1. Ga7P2As4Sb in R3m, No. 160: MACE-MPA-0 (machine-learned potential) volume 23.6 Å³/atom
2. ordered Sn0.75Ge0.25C in Amm2, No. 38: SOGGA11 volume 15.6 Å³/atom
3. ZrCu2Ga in Fm-3m, No. 225, uniaxially strained by -0.75% along [111]: SCAN+rVV10 volume 14.5 Å³/atom
4. Zr3C2 in P-3m1, No. 164: HSE volume 15.6 Å³/atom
5. Cd2MnS3 in P6_3mc, No. 186: HISS (remark: not the ground state) volume 24.3 Å³/atom
6. ZrIr2Zn in P4/mmm, No. 123, biaxial ε_∥ = -1.5%, (110) plane: r2SCAN+SOC volume 15.2 Å³/atom
7. Ba2MgSeO6 in Fm-3m, No. 225: GGA-PBEsol volume 12.5 Å³/atom
8. fcc Ir, uniaxially strained by -0.8% along [110]: PET-MAD-S 1.6 (machine-learned potential) volume 14.2 Å³/atom; vs experiment: unstrained Ir (Fm-3m): volume 14.15 Å³/atom (diffraction)
9. In3Ga2P3As2 in Imm2, No. 44, biaxial ε_∥ = +1%, (001) plane: r2SCAN+D4 volume 24.5 Å³/atom
10. LaRuGe in P4/nmm, No. 129: HSE volume 22.1 Å³/atom
11. CdInGaSe2Te2 in C2, No. 5, at p = 1 GPa: PET-MAD-S 1.6 (machine-learned potential) volume 30.4 Å³/atom
12. Mg2HfZr3In6 in I4mm, No. 107, at p = 4.5 GPa: GGA-PBEsol volume 20.4 Å³/atom
13. Ca2CuNi2 in Immm, No. 71: r2SCAN+rVV10 volume 18.0 Å³/atom
14. ScInGa2N4 in R-3m, No. 166, biaxial ε_∥ = +2.4%, (0001) plane: GGA-PBEsol volume 11.0 Å³/atom
15. CaLa2PtO in P4/mmm: r2SCAN+rVV10 volume 22.6 Å³/atom
16. SrAu2GeS2Se2 in C2, No. 5: HSE volume 26.8 Å³/atom